Calculated properties

FeAl (space group I4/mmm)
functional: DFT (r2SCAN)
largest atom-resolved magnetic moment: 2.50 μB
J_s: 1.02 T
modulus of the electron spin polarization P(E_F): 1 %
energy of the lowest non-ferromagnetic order relative to the ferromagnetic state: 36 meV per magnetic atom
experiment: FeAl (Pm-3m): ordered moment = 0 μB (for Fe)

Ta2VPt (space group Ama2)
functional: DFT (PBE)
total magnetic moment per atom: 0.14 μB per atom

K3Au3As2 (space group R-3m)
functional: DFT (r2SCAN)
volume: 27.7 Å³/atom

Li5Ni8Al5O18 (space group C2/m)
functional: r2SCAN+U
mass density: 4.96 g/cm^3
energy relative to the most stable decomposition products: 10 meV atom⁻¹

BaCdSn (space group P-62m)
functional: DFT (r2SCAN)
total magnetic moment per atom: 0.00 μB per atom

Eu(OH)2·H2O (space group Pmc21)
functional: DFT (PBE)
formation enthalpy: -1.50 eV atom⁻¹

NaPO3 (space group R32)
functional: DFT (r2SCAN)
formation enthalpy: -2.33 eV atom⁻¹
experiment: NaPO3 (phase not stated): formation enthalpy = -288.6 kcal/mol (298 K)

KPbAs (space group P6_3mc)
functional: DFT (PBE)
total magnetic moment per atom: 0.00 μB per atom

Sc2Ir3Si5 (space group Ibam)
functional: DFT (r2SCAN)
total magnetic moment per atom: 0.00 μB per atom

BaSi2O5 (space group Pnma)
functional: a fit to the RPA's screening (on r2SCAN's bands)
range-separation parameter: 1.36 Å⁻¹

LiBO2 (space group P2_1)
functional: r2SCANh
theoretical E_g (direct): 6.94 eV
mass density: 2.22 g/cm^3
energy relative to the most stable decomposition products: 26 meV atom⁻¹
experiment: LiBO2 (P21/c): optical gap = 7.56 eV (vacuum-UV transmission cutoff); LiBO2 (phase not stated): density = 2.18 g/cm³ (298 K, monoclinic)

Si2O3(OH)2·2H2O (space group Cc)
functional: r2SCAN+rVV10
mass density: 1.65 g/cm^3
energy relative to the most stable decomposition products: 29 meV atom⁻¹
energy of cohesion: 4.74 eV atom⁻¹

MnVO3 (space group Pna2_1)
functional: r2SCAN+U
mass density: 5.11 g/cm^3

Pr2Ta2O7Cl2 (space group C2/m)
functional: DFT (r2SCAN)
volume: 14.9 Å³/atom

RbLiMoO4 (space group Cc)
functional: r2SCANh
theoretical band gap: 5.99 eV

CuMgMn4Ge2O12 (space group P1)
functional: DFT (r2SCAN)
largest atom-resolved magnetic moment: 3.98 μB
J_s: 0.29 T
energy of the lowest non-ferromagnetic order relative to the ferromagnetic state: -41 meV per magnetic atom

TiOCl (space group Pmmn)
functional: r2SCAN+U+rVV10
volume: 17.1 Å³/atom
experiment: volume = 17.14 Å³/atom (diffraction)

NiMn2Cr2Se6 (space group R-3)
functional: DFT (r2SCAN)
formation enthalpy: -0.74 eV atom⁻¹

NaNb(BO3)2 (space group R-3c)
functional: DFT (r2SCAN)
total magnetic moment per atom: 0.00 μB per atom

Rb3AgC4 (space group R-3m)
functional: DFT (r2SCAN)
optical dielectric constant calculated with r2SCAN: 2.78

marcasite-type RuP2 (space group Pnnm)
functional: hybrid DFT (HSE06)
theoretical band gap: 1.06 eV
experiment: optical gap = 0.8 eV (300 K, direct)

NaF (space group Pm-3m)
functional: hybrid DFT (HSE06)
formation enthalpy: -2.65 eV atom⁻¹
experiment: NaF (rocksalt, Fm-3m): formation enthalpy = -576.5 kJ/mol (298 K)

double perovskite Ba2MgReO6
functional: DFT (r2SCAN)
largest atom-resolved magnetic moment: 0.47 μB
J_s: 0.09 T
modulus of the electron spin polarization P(E_F): 100 %
experiment: saturation moment per atom = 0.0307 μB (2 K, magnetometry at 7 T along the easy [110] axis)

Ce3Si (space group Pm-3m)
functional: DFT (PBE)
largest atom-resolved magnetic moment: 0.62 μB
J_s: 0.26 T
modulus of the electron spin polarization P(E_F): 38 %
energy of the lowest non-ferromagnetic order relative to the ferromagnetic state: 6 meV per magnetic atom